Simulation summary

Q: What does HSE06 give for Cd2Zn4S3Se3 (P3m1)?
A: The formation energy from the elements is -0.81 eV per atom.

Q: What does rev-vdW-DF2 give for As4TeO7 (P-1)?
A: The volume is 17.6 A^3/atom.

Q: What does PET-OMat-S (machine-learned potential) give for VPbGe (P3112) (remark: without LO-TO splitting)?
A: The maximum zone-center phonon frequency (no LO-TO splitting) is 220 cm-1.

Q: What does mBEEF give for ZnRhCo2C (P4/mmm)?
A: The near-Fermi-level density of states (DOS, window half-width ≈ 0.2 eV) is 0.314 states/eV per atom, the spin polarization near E_F is -16.88 % and the maximum spin magnetic moment on a single atom is 0.726 Bohr magnetons.

Task: estimate the r2SCAN-L result for Mg3AuAg2 (P4/mmm).
Answer: 589 nm reflectivity 82.61 %, optical constant n at 589 nm 1.303, k at 589 nm 4.966, optical constant n at 193 nm 0.724 and k at 193 nm 1.303

Q: What does SevenNet-l3i5 (machine-learned potential) give for VNiSi (P63/mmc)?
A: The volume is 12.0 A^3/atom.

Task: estimate the optB86b-vdW result for Nb2MnAu9 (P4/mmm).
Answer: near-Fermi-level density of states (DOS, window half-width ≈ 0.4 eV) 1.304 states/eV per atom, spin polarization near E_F -14.73 % and maximum spin magnetic moment on a single atom 4.069 Bohr magnetons

Q: What does PBEsol give for TaIrCo6 (P4/mmm)?
A: The near-Fermi-level density of states (DOS, window half-width ≈ 0.2 eV) is 1.403 states/eV per atom, the spin polarization near E_F is 12.26 %, the maximum spin magnetic moment on a single atom is 0.986 Bohr magnetons and the orbital magnetic moment μ_L of the most magnetic species is 0.044 Bohr magnetons.

Task: estimate the PBEsol result for CrAsSe (Pca21) (AFM ↑↑↓↓).
Answer: mean nearest-neighbour (NN) spacing 2.473 Å

Q: What does HSE06 give for Bi2AlSbTe6 (Pm) (remark: doubtful: it includes the strain energy of another functional's geometry)?
A: The formation energy from the elements is -0.26 eV per atom.

Task: estimate the r2SCAN+D3(BJ) result for CO2 (C2/c).
Answer: volume 15.3 A^3/atom
In experiments on CO2 (Pa-3), the volume is 14.82 Å³/atom (150 K, diffraction).

Q: What does LDA give for Zr3N (P6322) (remark: doubtful: it includes the strain energy of another functional's geometry)?
A: The formation energy from the elements is -1.13 eV per atom.

Task: estimate the DSH result for Sn2SiGeO8 (I-4m2).
Answer: calculated direct band gap 4.721 eV

Q: What does PBEsol give for SiO2 (P21/c)?
A: The calculated direct band gap is 5.656 eV.
As measured, SiO2 (P42/mnm) has an optical gap of 8.75 eV (single crystal, 290 K, optical absorption threshold).

Task: estimate the MS1 result for SiGe8C7 (P3m1) (remark: doubtful: it includes the strain energy of another functional's geometry).
Answer: formation energy from the elements 0.60 eV per atom

Task: estimate the HSE06 result for Pd5Bi (Cmme).
Answer: calculated bandgap energy 0.00 eV

Q: What does r²SCAN give for Co4Ga3Al (R-3m) (at 1.5 GPa)?
A: The ΔV/V is -0.725 %.

Q: What does PBEsol give for Mg3Ag4Al (I4/mmm)?
A: The calculated bandgap energy is 0.00 eV.

Q: What does r²SCAN give for Cu4CdHgSn2Te8 (Amm2)?
A: The formation energy from the elements is -0.23 eV per atom.

Q: What does PET-OMAD-S (machine-learned potential) give for Ag6Ge2O7 (P21) (-2% uniaxial strain along [001])?
A: The volume is 14.2 A^3/atom.
As measured, unstrained Ag6Ge2O7 (P21) has a volume of 14.50 Å³/atom (diffraction).

Task: estimate the PBEsol result for CdZrN2 (P3m1).
Answer: m_e* 0.26 m_0

Q: What does r²SCAN give for In5AsSb4 (Cmmm)?
A: The near-Fermi-level density of states (DOS, window half-width ≈ 0.2 eV) is 0.439 states/eV per atom.

Q: What does PBEsol give for Cs3KRb2O6 (Imm2)?
A: The directionally averaged hole effective mass (harmonic mean) is 1.907 m_0.

Q: What does PET-MAD-S 1.6 (machine-learned potential) give for Sr2PdCd (P4/mmm)?
A: The formation energy from the elements is -0.45 eV per atom.